Calculated properties

SnIn3Au4 [Pmm2], under biaxial strain of +3% in the (010) plane | WC (remark: doubtful: the k-mesh, or the interpolation on it, may be too coarse) | DOS within ~0.2 eV of EF 0.331 states/eV per atom
vanadium dioxide [P4_2/mnm], using the SnO2 cell parameters | LDA | DOS within ~0.2 eV of EF 1.062 states/eV per atom | spin polarisation near the Fermi level 99.98 % | highest spin moment of any atom 1.110 Bohr magnetons
β-magnesium arsenide [P-3m1] | r2SCAN | computed E_gap 1.4 eV; vs experimental value: Mg3As2 (cubic, Ia-3): band gap = 2.6 eV
PbMgS2 [P3m1] | PBE+U | electron band mass 0.50 m0
YScInN3 [P3m1] | SevenNet-l3i5 (machine-learned potential) | G_VRH 88.57 GPa | E_VRH 228.3 GPa | stiffness matrix element C11 319.5 GPa | stiffness matrix element C12 128.8 GPa | stiffness matrix element C13 106.4 GPa | stiffness matrix element C33 300.4 GPa
In2PSb [P-4m2] | PBEsol (remark: without LO-TO splitting) | highest phonon wavenumber at q = 0 (without LO–TO splitting) 275 cm⁻¹
wurtzite mercuric telluride [P6_3mc], under biaxial strain of +2.4% in the (11-20) plane | SevenNet-l3i5 (machine-learned potential) | atomic volume 38 Å³ per atom; vs experimental value: unstrained HgTe (F-43m): volume = 33.70 Å³/atom (diffraction)
hafnium dioxide [P4_2/nmc] | PBEsol (remark: doubtful) | mean distance to the closest neighbouring atom 2.057 Å | distance from oxygen to the closest atom in its first coordination shell 2.057 Å | maximum first-shell bond length around oxygen 2.057 Å